Simulation summary

crystal  space group  method  remark  formation enthalpy [eV/atom]  measured
fluorite-type PtSn2  -  MS2  -  -0.54  -
Al2GaP2As  P3m1, #156  DFT-PBEsol  -  -0.48  -
ordered GeSe0.5Te0.5  R-3m, #166  DFT-PBE  -  -0.13  -
ErNbS4  I-4m2  MACE-MPA-0 (machine-learned potential)  -  -1.18  -
Pt3S4Se2  P-3m1, #164  PET-OMAD-S (machine-learned potential)  doubtful: it includes the strain energy of another functional's geometry  -0.38  -
GeSiO3  Amm2  DFT-PBE  -  -1.87  -
Hg5S3Te2  I4/mmm  DFT (LDA)  -  -0.09  -
Pb2SnZrO6  P4/mmm  DFT-PBE  doubtful: it includes the strain energy of another functional's geometry  -1.83  -
germanium monosulfide  F-43m, #216  WC  doubtful: it includes the strain energy of another functional's geometry  0.07  GeS (orthorhombic, Pnma): formation enthalpy = -69 kJ/mol
HgFeAl4S8  F-43m, #216  MACE-MPA-0 (machine-learned potential)  -  -0.80  -
PtReSe4  P3m1  PET-OMat-S (machine-learned potential)  doubtful: it includes the strain energy of another functional's geometry  -0.15  -
hexagonal tantalum diboride  -  DFT-PBE  -  -0.68  formation enthalpy = -209.2 kJ/mol (hexagonal, 298 K)
Hf2Ti2NbN5  R3m, #160  PET-OMat-S (machine-learned potential)  -  -1.61  -
SbB7P8  P-6m2, #187  DFT (LDA)  doubtful: it includes the strain energy of another functional's geometry  0.36  -
Sc2InAl3N6  C2/m, #12  DFT-PBE  -  -0.97  -
H2CdGeO4  Pm, #6  MACE-MPA-0 (machine-learned potential)  -  -1.40  -
Nb2W2Se5Te3  Pm, #6  DFT (LDA)  doubtful: it includes the strain energy of another functional's geometry  -0.51  -
CuGa5Se8  F-43m, #216  DFT-PBEsol  -  -0.44  -
AlGaNAs  P1, #1  r2SCAN+rVV10  doubtful: it includes the strain energy of another functional's geometry  -0.44  -
Al2AsNO8  P222, #16  PBE+D3  doubtful: it includes the strain energy of another functional's geometry  -1.21  -
SrFeNO2  P4/mmm  DFT-PBEsol  -  -1.33  -
SnGeSe2  R-3m  DFT-PBEsol  -  -0.34  -
zinc-blende GeC  F-43m  PET-OMat-S (machine-learned potential)  doubtful: it includes the strain energy of another functional's geometry  0.37  -
IrNiCu  P3m1, #156  DFT-PBE  -  0.06  -
Nb4VC2N3  Cm, #8  DFT-PBEsol  -  -0.97  -
Mg2HgSTe2  P3m1, #156  RPBE  -  -0.66  -
ordered HgSe0.25Te0.75  R3m, #160  AM05  -  -0.18  -
CaMg2  I4/mmm, #139  DFT (LDA)  -  -0.07  CaMg2 (P63/mmc): formation enthalpy = -39.4 kJ/mol (by acid solution calorimetry)
vanadium dioxide  I4/m, #87  DFT-PBEsol  -  -2.42  VO2 (α): formation enthalpy = -713.7 kJ/mol (298 K)
full-Heusler AlTaRu2  -  SCAN  -  -0.93  -
TaCrCo2B2  P-62m, #189  DFT-PBE  -  -0.46  -
Sn2SbVO6  Pmm2, #25  DFT-PBEsol  -  -1.44  -